Cs11La13N2S23 (Pm, no. 6) by r²SCAN => bulk modulus K 37 GPa
Rb2KNaCa4I12 (C2/m, no. 12) by r2SCAN+rVV10 => E_f -1.75 eV/atom
NiHf(BO3)2 (P2/c) by r2SCAN+U => bulk modulus K 174 GPa
Mg4Fe8SiO4(SO4)7F8 (P1, no. 1) by r2SCAN+U => calculated band gap 0.72 eV
SrBe4O5 (P321) by r²SCAN => net magnetization 0.00 Bohr magnetons per atom
Be12GeSi8B3C9N3 (P63cm, no. 185) by HSE06 with spin-orbit coupling => E_g,dir − E_g (HSE06+SOC) 0.45 eV, HSE06 band gap reduction due to spin-orbit coupling 0.02 eV
Mg2PCl (I-42d, no. 122) by r²SCAN => calculated band gap 2.36 eV
MoTc2Si (Fm-3m, no. 225) by r²SCAN => shear modulus G 109 GPa, elastic modulus 290 GPa
alpha-cuprous aluminum tetrachloride by r2SCAN+rVV10 => E_f -1.44 eV/atom
PbVO3Cl (Pnma) by r2SCAN+rVV10 => average volume per atom 15.6 Å3/atom
ThNiBN (P4/nmm, no. 129) by r2SCAN+rVV10 => shear modulus G 105 GPa, elastic modulus 271 GPa
Sc2VO5 (Cmc21, no. 36) by r2SCAN+rVV10 => average volume per atom 12.2 Å3/atom [measured: Sc2VO5 (I-4): volume = 11.08 Å³/atom (296 K, diffraction)]